Simulation summary

Q: What does GW (G0W0 from r2SCAN) give for Ag2Mo2O7 in P-1 (-1% biaxial strain in the (100) plane)?
A: The computed smallest direct gap is 3.694 eV.
Experiment gives unstrained Ag2Mo2O7 (P-1) a smallest direct gap of 2.71 eV (diffuse reflectance).

Task: estimate the DFT-r2SCAN result for CrCu<sub>2</sub>ZnN in P4/mmm, tetragonal (remark: doubtful).
Answer: volume 12 Å³ per atom

Q: What does HSEsol give for Zr3AlS in Cmcm?
A: The computed band gap is 0.0 eV.

Task: estimate the DFT-PBEsol result for rhombohedral BiFeO3 in R3c (remark: doubtful: two programs disagree under PBEsol).
Answer: mean electron mass 3.88 electron masses

Q: What does MS-B86bl give for Lu<sub>4</sub>ScIn<sub>5</sub> in P4/mmm, tetragonal?
A: The density of states within about 0.2 eV of the Fermi level is 0.781 states/eV per atom.

Task: estimate the DFT-HSE06 result for roquesite (copper indium sulfide) (at 4.5 GPa).
Answer: volume 20 Å³ per atom
Experimentally, CuInS2 (I-42d) at ambient pressure has a volume of 21.20 Å³/atom (diffraction).

Q: What does DFT-r2SCAN give for Cs<sub>2</sub>SiS<sub>3</sub> in C2/m, monoclinic (+3% axial strain along [100] at fixed cross-section)?
A: The mean electron mass is 1.39 electron masses.

Task: estimate the DFT-r2SCAN result for WCo<sub>4</sub>Al<sub>3</sub> in I4/mmm, tetragonal.
Answer: energy of formation -0.4 eV per atom